Computed values

compound & space group & case & functional & remark & result & expt. \\
\hline
W2MoNi & Fm-3m & on the lattice of Ti2MoNi & HSE06 hybrid DFT & - & maximum site-projected spin moment 0.000 μB & - \\
La₂NiO₄ & I4/mmm & - & r²SCAN+rVV10 & - & maximum site-projected spin moment 1.498 μB & La2NiO4 (P42/ncm): ordered moment 1.7 μB (for Ni, roughly) \\
CrMg₂O₆Sc & C2/m & constrained to the Mg₂ScMoO₆ lattice & HSE06 hybrid DFT & - & maximum site-projected spin moment 1.354 μB & - \\
α-MoNiO₄ & - & - & DFT (PBEsol) & - & maximum site-projected spin moment 1.516 μB & ordered moment 1.45 μB (for Ni, 1.5 K, neutron powder diffraction) \\
Cl₆CuNiRb₂ & P-3m1 & ε_biax = +2% in the (0001) plane & HSE06 hybrid DFT & - & maximum site-projected spin moment 1.649 μB & - \\
β-O & - & - & TM & - & maximum site-projected spin moment 0.801 μB & - \\
CrPd₆Zn & P4/mmm & magnetic ordering: UUD & BEEF-vdW & - & maximum site-projected spin moment 2.733 μB & - \\
AmOBr & - & sheet, +1.5% biaxial strain in its plane & PBEsol+U & - & maximum site-projected spin moment 5.370 μB; E_strain 4.237 meV atom⁻¹; mean normal membrane stress (tension positive) 1.776 N/m & - \\
MnN₂W & P6₃/mmc & - & HSE03 & - & maximum site-projected spin moment 4.076 μB & - \\
Cl₄O₂PuRb₂ & C2/m & - & mBEEF & - & maximum site-projected spin moment 2.100 μB & - \\
MoNbSe₆Ti & P3m1 & - & rVV10 & doubtful & maximum site-projected spin moment 0.135 μB & - \\
HfZrMoO6 & Cm & - & DFT (PBEsol) & - & maximum site-projected spin moment 1.615 μB & - \\
GeLi₂MnSe₄ & I-42m & - & DFT-LDA & - & maximum site-projected spin moment 4.147 μB & - \\
BaO₄Ru & I4₁/a & constrained to the CaRuO₄ lattice & DFT (PBEsol) & - & maximum site-projected spin moment 0.720 μB & - \\
HfS₈SnV₂ & P2/m & constrained to the TiV₂SnS₈ lattice & HISS & - & maximum site-projected spin moment 1.698 μB & - \\
Cl₆HgMnNa₂ & R3 & - & rMS-RPBEl & - & maximum site-projected spin moment 4.532 μB & - \\